Calculated properties

Within DFT-r2SCAN, Cu7Ni5 [P-3m1] is found to have a ΔEf of 0.01 eV/atom. Measurements on LaNi4.5Al0.5 (alloy, P6/mmm) find a formation enthalpy of -191.8 kJ/mol (298.15 K, solution calorimetry in HCl). Within DFT-r2SCAN, La2Ni9Al [Cmmm] is found to have a ΔEf of -0.32 eV/atom. Ti15AgN8 [Cm] (without spin polarization) was studied in DFT-r2SCAN, where its ΔEf equals -1.29 eV/atom. MoSi2-type Hf2Cu [I4/mmm] was studied in r²SCAN+rVV10, where its ΔEf equals -0.15 eV/atom. In the lab, Fe2O3 (R-3c) shows a formation enthalpy of -824.2 kJ/mol. alpha-ferric oxide was studied in DFT-r2SCAN, where its ΔEf equals -1.69 eV/atom. Ag12Ba [I4/mmm] was studied in DFT-r2SCAN, where its ΔEf equals -0.06 eV/atom. Within DFT-r2SCAN, La16CuO16Se3S8 [Cm] is found to have a ΔEf of -3.11 eV/atom. Within DFT-r2SCAN, antiperovskite Co3MgC is found to have a ΔEf of 0.05 eV/atom. Within r²SCAN+U+rVV10, MoNb3O8 [Cm] is found to have a ΔEf of -2.62 eV/atom. Within r²SCAN+rVV10, WIn32Hg7Se24 [P1] is found to have a ΔEf of -0.36 eV/atom. ScCo3 [Pm-3m] was studied in DFT-r2SCAN, where its ΔEf equals -0.02 eV/atom. TiMnSr3O7 [I4mm] was studied in r²SCAN+U, where its ΔEf equals -3.03 eV/atom. Within r²SCAN+rVV10, Y2CaO4 [Fd-3m] is found to have a ΔEf of -3.68 eV/atom. AlTi8C4 [P63/mmc] was studied in DFT-r2SCAN, where its ΔEf equals -0.75 eV/atom. ZnCu2GeSe2S2 [Pmn21] was studied in DFT-r2SCAN, where its ΔEf equals -0.50 eV/atom. Within DFT-r2SCAN, Zn2BaSi2O7 [Cmcm] is found to have a ΔEf of -2.68 eV/atom.